Within GW (G0W0 from PBE), cubic STO ([111] axis strained uniaxially by -1.5%) is found to have a calculated direct band gap of 3.468 eV. In experiments on unstrained SrTiO3 (perovskite, Pm-3m), the smallest direct gap is 3.75 eV (ellipsometry).

A sheet of MoTe2 was studied in hybrid DFT (HSE06), where its calculated direct band gap equals 1.740 eV.

A two-dimensional structure of InGaS2 (at the lattice parameters of InGaSe2) was studied in PBE0@PBE, where its calculated direct band gap equals 2.647 eV.

B3 zinc(II) oxide (+2% biaxial strain parallel to (111), zero out-of-plane strain) was studied in RPBE, where its calculated direct band gap equals 0.574 eV. In experiments on unstrained ZnO (zinc blende, F-43m), the band gap is 3.27 eV.

Within B3LYP+D3(BJ), MgZn5S6 in Cm is found to have a calculated direct band gap of 3.686 eV.

Within PBE0@PBE, monoclinic Zr3SiO8 in P2/m, monoclinic is found to have a calculated direct band gap of 5.372 eV.

Within HSE06@PBE, cubic mercuric sulfate in F-43m, cubic is found to have a calculated direct band gap of 3.735 eV.

Within GW (G0W0 from PBE), cubic magnesia in Fm-3m, cubic (pressure: 20 GPa) is found to have a calculated direct band gap of 8.421 eV. When MgO (Fm-3m) at ambient pressure is measured, the band gap is 8.0 eV (probably optical gap).

Within DFT (LDA), zinc-blende gallium(III) nitride in F-43m, cubic is found to have a calculated direct band gap of 2.016 eV. In experiments on it, the band gap is 3.28 eV (zincblende).

monoclinic Ge5S2Se3 in C2/m, monoclinic was studied in hybrid DFT (HSE06), where its calculated direct band gap equals 0.163 eV.

orthorhombic Sr2SnTiO6 in Pmm2, orthorhombic was studied in HSEsol, where its calculated direct band gap equals 4.191 eV.

monoclinic MgCdZn2S4 in Pm, monoclinic (+1.5% biaxial strain parallel to (001)) was studied in HSE06@PBE, where its calculated direct band gap equals 2.852 eV.

PbZnS2 in P3m1 was studied in hybrid DFT (HSE06), where its calculated direct band gap equals 2.236 eV.

cubic CsKTeCl6 in F-43m, cubic was studied in DFT (r2SCAN), where its calculated direct band gap equals 3.073 eV.

Within DFT (PBE), orthorhombic Ba2ZrTiO6 in Amm2, orthorhombic ([100] axis strained uniaxially by +1%) is found to have a calculated direct band gap of 3.077 eV.

Within HSE06@PBE, monoclinic MgCdZn2O4 in Cm, monoclinic (+2% biaxial strain parallel to (001)) is found to have a calculated direct band gap of 2.269 eV.

hexagonal K6ZnSe4 in P63mc, hexagonal was studied in DFT (r2SCAN), where its calculated direct band gap equals 2.110 eV.

Within hybrid DFT (HSE06), TiNiSi in F-43m is found to have a calculated direct band gap of 1.782 eV.

Within hybrid DFT (HSE06), wurtzite aluminum arsenide in P63mc, hexagonal (at the lattice parameters of GaAs) is found to have a calculated direct band gap of 2.553 eV. Experimentally, unstrained AlAs (F-43m) has a smallest direct gap of 2.9 eV (300 K).

SnSi5Ge6 in C2 (+2% biaxial strain in the (010) plane) was studied in HSE06@PBE, where its calculated direct band gap equals 1.026 eV.

Within LAK, orthorhombic Pb4SnSeTe4 in Imm2, orthorhombic ([001] axis strained uniaxially by +1.2%) is found to have a calculated direct band gap of 0.828 eV.

rock-salt indium(III) nitride (at the lattice parameters of ScN) was studied in DFT (PBE), where its calculated direct band gap equals 2.061 eV. Experimentally, unstrained InN (P63mc) has a band gap of 0.7 eV (photoluminescence).

Within HSE06@PBE, cubic perovskite CsHgF3 is found to have a calculated direct band gap of 5.045 eV.

Within r2SCAN+rVV10, orthorhombic zirconium dioxide in Pca21, orthorhombic is found to have a calculated direct band gap of 4.517 eV. In experiments on ZrO2 (monoclinic, P21/c), the smallest direct gap is 5.3 eV (electron energy loss spectroscopy).

Within r2SCAN+rVV10, rhombohedral In3Sc2N5 in R-3m, rhombohedral is found to have a calculated direct band gap of 1.838 eV.

tetragonal Ba2ZrSnO6 in P4/mmm, tetragonal was studied in WC, where its calculated direct band gap equals 3.545 eV. In the lab, BaZr0.5Sn0.5O3 (alloy, Pm-3m) shows a band gap of 4.2 eV (UV-vis diffuse reflectance at room temperature).

Within GW (G0W0 from LDA), H in I4/mmm (+2.4% uniaxial strain along [001]) is found to have a calculated direct band gap of 15.21 eV. Experimentally, H2 (solid, P63/mmc) has an optical gap of 10.9 eV (electronic excitation threshold at zero pressure).

Within DFT (LDA), trigonal YScAlN3 in P3m1, trigonal is found to have a calculated direct band gap of 1.375 eV.

Within GW (G0W0 from PBE), tetragonal yttrium tantalate in P-4m2, tetragonal is found to have a calculated direct band gap of 4.020 eV. In the lab, YTaO4 (C2/c) shows an optical gap of 5.0 eV (single crystal, absorption edge from Tauc plots of polarized transmittance).

Li2Al2SiGe3O12 in P1 was studied in RPBE, where its calculated direct band gap equals 3.879 eV.

tetragonal RbGa3 in I-4m2, tetragonal (+2.4% biaxial strain parallel to (100), zero out-of-plane strain) was studied in HSE06@PBE (remark: doubtful: the step to a band edge, which was taken from another method's bands, may not hold here), where its calculated direct band gap equals 0.366 eV.

Within DFT (PBE), Pb2SSe in Amm2 is found to have a calculated direct band gap of 0.936 eV. Experiment gives PbS0.5Se0.5 (alloy, Fm-3m) a band gap of 0.33 eV (300 K).